Calculated properties

Formula; Space group; measured; Method; Result
NiPdAl₂; P4/mmm, No. 123; -; r2SCAN; "closest Ni–Al contact distance 2.57 Å; closest Pd–Al contact distance 2.57 Å"
Pd₂Ga; P6₃/mmc, No. 194; Pd2Ga (Pnma): volume = 14.43 Å³/atom (295 K, diffraction); r2SCAN; cell volume per atom 14.7 Å³/atom
tin(II) thiocyanate; P1̄, No. 2; -; r2SCAN+rVV10 shifted to the HSE06 gap; "principal refractive index at 589 nm (22° from a) 2.01; refractive index at 589 nm at 15° to the c axis 2.36; refractive index at 589 nm nearly normal to the ac plane 2.70"
MnCoPtGa; F4̄3m, No. 216; -; r2SCAN; bulk modulus B 181 GPa
Ag₂Sc₂NpSe₆; C2/m, No. 12; -; HSE06; calculated bandgap energy 1.77 eV
Mg₂In₅; P4/mbm, No. 127; -; r2SCAN; "perceptual lightness L* 95; a* -2; CIELAB b* 3; metric chroma C*ab 4"
DyErO₂Te; P2₁/m, No. 11; -; r2SCAN; "hole effective mass along the b axis 0.21 mₑ; effective hole mass along a direction tilted 7° from the normal to the a–b plane 1.9 mₑ; hole mass 7° off the a-axis 10 mₑ"
Lu₂GeBr₂; R3̄m, No. 166; -; r2SCAN+rVV10; "electric field gradient Vzz at Lu 3.26 ×10²¹ V/m²; asymmetry parameter η of the Lu EFG tensor 0.00; Lu quadrupolar coupling constant CQ (absolute value) 275 MHz; highest-frequency Lu NQR line 59.0 MHz; electric field gradient Vzz at Ge -0.056 ×10²¹ V/m²; asymmetry parameter η of the Ge EFG tensor 0.00"